## ZrNbN in P3m1, trigonal
MACE-MPA-0 (machine-learned potential) results
min. optical phonon freq. at Γ (imag. as negative): 127.0 cm⁻¹

## AgCuTi2 in P3m1, trigonal
r2SCAN results
ab-plane ρ × λ: 24.85 10⁻¹⁶ Ω m²
c-axis resistivity scaling figure of merit (ρ0λ): 28.91 10⁻¹⁶ Ω m²

## RhAl3 in P-6m2
LDA results
min. optical phonon freq. at Γ (imag. as negative): 103.8 cm⁻¹

## TaNbRu2 in P4/mmm, tetragonal
PBEsol results
ΘD (elastic): 353.1 K

## ZrMoSi2 in R-3m
PBEsol results
remark: without LO-TO splitting
maximum zone-center phonon frequency (no LO-TO splitting): 364 cm⁻¹

## Al in Fm-3m, at 10 GPa
PBEsol results
single-crystal elastic constant C44: 62.51 GPa
VRH Poisson's ratio: 0.309
speed of sound (longitudinal, polycrystalline): 8.043 km/s
speed of sound (shear waves, polycrystal): 4.229 km/s
ΘD (elastic): 575.3 K
lab value: Al (Fm-3m) at ambient pressure: C44 28.2 GPa (300 K), Poisson's ratio 0.35 (polycrystal, 295 K), longitudinal speed of sound 6.42 km/s (approximate), transverse speed of sound 3.04 km/s (298 K); Al (fcc, Fm-3m) at ambient pressure: Debye temperature 390 K (calorimetric, approximate)

## NiRu in P4/mmm, tetragonal
r2SCAN results
room-temperature resistivity: 10.5 μΩ-cm

## CaNiF3 in Pm-3m, cubic
PBEsol results
volume per atom: 13.2 Å³ per atom

## Heusler ScCu2In
PET-OMAD-S (machine-learned potential) results
volume per atom: 15.7 Å³ per atom
lab value: volume 16.09 Å³/atom (diffraction)

## MgZnO2 in R-3m, rhombohedral, +1.5% biaxial strain in the (11-20) plane
PBEsol results
remark: without LO-TO splitting
maximum zone-center phonon frequency (no LO-TO splitting): 522 cm⁻¹

## Cd2SSe in P-4m2, tetragonal, -2.4% biaxial strain in the (001) plane
PBEsol results
compression modulus: 60 GPa

## HfS2 in P21/c
PBEsol results
ΘD (elastic): 311.7 K